Simulation summary

rhombohedral InPdPtLa (#160), (112̄0) slab, 6.9 Å thin film by DFT (PBEsol) => N(E) within ~0.2 eV of EF 0.664 states/eV per atom
Ni3In (P63/mmc), (0001) surface, 4.2 Å film by HSE12s => calculated Eg 0.00 eV; vs experimental value: bulk Ni3In (P63/mmc): band gap = 0 eV (a metal, no gap)
monoclinic AlCu₂Pt (#12), (010) slab, 6.9 Å thin film by DFT-LDA (remark: doubtful) => N(E) within ~0.2 eV of EF 0.391 states/eV per atom
hexagonal Ti₃Zr₃GeSi₂ (#189) by PET-OMAD-S (machine-learned potential) (remark: without LO-TO splitting) => highest-frequency Γ mode without LO–TO splitting 334 1/cm
NaCl-type InTe, palladium-on-indium substitution, 1 in every 27 substituted by DFT (PBEsol) => N(E) within ~0.4 eV of EF 0.443 states/eV per atom
orthorhombic Cu₂PtCo₂ (#71), (110) slab, 8.4 Å thin film by DFT (PBEsol) => calculated Eg 0.00 eV
monoclinic Si₆Ge₅Sn (#6), aluminum-on-silicon substitution (site 4 of 6), 1 in every 24 substituted by hybrid DFT (HSE06) => calculated occupied-unoccupied gap 0.000 eV
MoWSeTe₃, 2D slab by WC (remark: doubtful) => electron affinity χ 4.03 eV
rhombohedral WZn₂MnO₆ (#146), neutral manganese-on-zinc antisite (6-fold site), cell size N_atoms = 40 by r2SCAN+rVV10 (remark: not the ground state) => total spin magnetic moment of the cell 25 μB, maximum local spin moment 4.292 μB
monoclinic Tl₃Na₂Br₅ (#12) by HSE03 (remark: doubtful) => effective mass of electrons 0.47 m_e
monoclinic CuC₄N₂H₄Cl₂ (#12) by HSE06+D3 => maximum local spin moment 0.661 μB
monoclinic Ag₃Au₂Mg₂ (#12), (100) slab, 8.8 Å thin film by AM05 => N(E) within ~0.2 eV of EF 0.290 states/eV per atom
monoclinic TlRbS₅ (#8) by HISS => calculated largest energy gap near the Fermi level 2.904 eV, calculated occupied-unoccupied gap 2.904 eV
B1 CdO, fluorine-on-oxygen substitution, 1 in every 16 substituted by SevenNet-l3i5 (machine-learned potential) => energy of substitution -1.04 eV
rhombohedral In₄ZnMgO₈ (#160), neutral oxygen self-interstitial, cell size N_atoms = 28 by hybrid DFT (HSE06) => maximum displacement of a host atom from its unrelaxed position 0.664 angstrom
chalcopyrite-type ZnSiP₂, rhodium-on-zinc substitution, 1 in every 8 substituted by r2SCAN+D3(BJ) => energy of substitution 1.05 eV